Simulation summary

GGA-PBEsol gives Bi₃AgO₆ [P2/m, no. 10] a hole effective mass mh* harmonically averaged over directions of 2.600 m0.
r²SCAN predicts that IrGdCa₂ [Cmcm, no. 63] has a magnetic moment of 1.85 Bohr magnetons per atom.
MACE-MPA-0 (machine-learned potential) gives Ir₄Cr [I4/m, no. 87] a C44 of 238.6 GPa, a VRH Poisson's ratio of 0.261, a longitudinal wave speed cL in a polycrystal of 5.735 km/s, a polycrystalline shear wave velocity of 3.263 km/s and a Debye temperature from elastic wave velocities of 447.3 K.
G0W0+BSE predicts that AlSBr [P3m1, no. 156] has a refractive index at λ = 589 nm from the Bethe–Salpeter equation of 2.004.
PET-OMat-S+D3(BJ) (machine-learned potential) predicts that C₁₅H₁₀O₂ [P1̄, no. 2] (at 2 gigapascals) (remark: without LO-TO splitting) has a maximum zone-center phonon frequency (no LO-TO splitting) of 3177 1/cm.
HSE predicts that GaPdSc [P6̄m2, no. 187] has a calculated bandgap of 0.00 eV.
SevenNet-l3i5+D3(BJ) (machine-learned potential) predicts that ZnCu₂GeS₂Te₂ [C2, no. 5] (+2.4% biaxial strain in (001), no Poisson relaxation) has an E(ε) − E(0) of 11.09 meV/atom and a mean in-plane stress σ∥ (positive = tensile) of 3.162 GPa.
HSE gives ordered In₀.₁Ga₀.₁Al₀.₈As₀.₄Sb₀.₆ [Pm, no. 6] a calculated minimum direct energy gap of 0.666 eV and a median energy of optical transitions of 4.428 eV.
HSE gives MgAl2P2 [P63/mmc] a V/N of 19.3 Å³ per atom.
GGA-PBEsol gives TiMoGe4 [F222] an E_form of -0.34 eV/atom.
Experiment gives unstrained CuCNS (Pbca) a volume of 16.53 Å³/atom (diffraction). r²SCAN predicts that beta-CuCNS [R3m, no. 160] (under uniaxial strain of -1.6% in the [112̄0] direction) has a V/N of 16.8 Å³ per atom.
rigid-ion Morse (force field) gives BaAl2Ti2O8 [P-3] (remark: without LO-TO splitting) a maximum zone-center phonon frequency (no LO-TO splitting) of 913 1/cm.
r2SCAN+D4 predicts that AuLuSi [P6̄m2, no. 187] (under uniaxial strain of +0.75% in the [0001] direction) has a DOS near EF (about ±0.2 eV) of 0.239 states/eV per atom.
r²SCAN gives PbCdNaSb [F4̄3m, no. 216] an E_form of -0.11 eV/atom.
DFT-LDA predicts that Ga₂STe₂ [R3̄m, no. 166] has a DOS near EF (about ±0.2 eV) of 0.397 states/eV per atom.
PET-MAD-S 1.6 (machine-learned potential) gives ordered SnPbSe₀.₅Te₁.₅ [C2/m, no. 12] a GH of 21.32 GPa, an E_Hill of 54.39 GPa, a VRH Poisson's ratio of 0.276, a longitudinal wave speed cL in a polycrystal of 3.112 km/s, a polycrystalline shear wave velocity of 1.731 km/s and a Debye temperature from elastic wave velocities of 179.9 K.